| Formula | Symmetry | Case | Method | Calculated band gap Eg [eV] | experiment |
|---|---|---|---|---|---|
| LiCuGa2Se2S2 | C2 | +2.4% biaxial strain in the (010) plane, other dimensions held | HSE06 | 2.34 | - |
| RbK2H2F | No. 139 | +0.75% (001) biaxial strain | optB88-vdW | 3.81 | - |
| BaZrN2 | No. 122 | - | DSH | 3.36 | BaZrN2 (P4/nmm): band gap = 1.97 eV (polycrystal, optical absorption edge) |
| gadolinium pyrosilicate | No. 12 | at 10 GPa | HSE06 | 6.41 | - |
| InAlAsSb | No. 25 | -3.6% (100) biaxial strain | r²SCAN0 | 1.80 | - |
| HfTiCu | No. 107 | uniaxial strain ε = +3% along [100] | PBEsol | 0.00 | - |
| BaMnSnSb | No. 63 | - | HSE06 | 0.00 | - |
| NaSbTe2 | No. 166 | - | evGW0@PBEsol | 1.24 | NaSbTe2 (alloy, Fm-3m): band gap = 0.47 eV |
| L12 TaRh3 | - | uniaxial strain ε = +1.2% along [001] | TM | 0.00 | - |
| Cs2Ga2BrCl5 | No. 1 | +2% equibiaxial strain in (001), other strain components zero | HSE06 | 4.77 | - |
| MnAu2Ga | No. 225 | uniaxial strain ε = +2.4% along [110] | HSE06 | 0.00 | - |
| rhombohedral germanium telluride | - | - | BLYP | 0.62 | optical gap = 0.5 eV |
| cadmium cyanamide | No. 166 | - | vdW-DF | 2.22 | - |
| Ti4Cr | No. 87 | +3% (001) biaxial strain | HSE06 | 0.00 | - |
| Fe6BGe2 | No. 189 | - | r²SCAN+rVV10 | 0.00 | - |
| Pt4Zn | No. 87 | - | HISS | 0.00 | - |
| HgZnSeTe | No. 156 | - | MS-PBEl | 0.00 | - |
| HfScAu8Zn2 | P-1 | - | optPBE-vdW | 0.00 | - |
| KNaSbH | P3m1 | - | r²SCAN+D3(BJ)-ATM | 1.38 | - |
| SnGe2C | R3m | - | LDA | 0.00 | - |
| Co2ZnGe2 | P-3m1 | - | HSE06 | 0.00 | - |
| Ta4InGeN2 | No. 187 | - | LDA | 0.00 | - |
| Fr2MoAgI6 | No. 225 | - | r²SCANh | 1.61 | - |
| Li2SrTe2 | No. 164 | - | mBEEF | 3.06 | - |